Calculated properties

With r²SCAN, we obtain for the (001) surface of ScVGe (I4/mmm) a surface energy of 0.97 J m-2.
Calculations on CuCdGaS3 (No. 8) with r²SCAN yield a ΔHf of -0.72 eV atom⁻¹.
Calculations on Mg3Nb2O8 (No. 15) with r²SCAN yield a ΔHf of -3.01 eV atom⁻¹.
Measurements on LaSi3N5 (P212121) find an optical gap of 4.5 eV (as the onset of absorption, at an unstated temperature, by diffuse reflectance). With DD-r2SCANH with spin-orbit coupling, we obtain for LaSi3N5 (No. 19) a calculated bandgap of 5.39 eV.
Calculations on the (100) B1 NaF surface with band alignment in G0W0 (on r2SCAN's bands) yield an IP (G0W0, most stable surface) of 10.50 eV and a depth of the G0W0 quasiparticle conduction band edge below the vacuum level of -1.42 eV.
Calculations on PbGeS2 (No. 26) with optB86b-vdW yield a ΔHf of -0.46 eV atom⁻¹.
Calculations on the neutral V_N defect in AlTi3N2 (No. 194) with r²SCAN yield a net moment change per monovacancy (ΔM_vac) of 0.00 μ_B.
With r²SCAN, we obtain for the (001) surface of Zr5BN4 (I4/m) an E_vac − EF of 2.63 eV.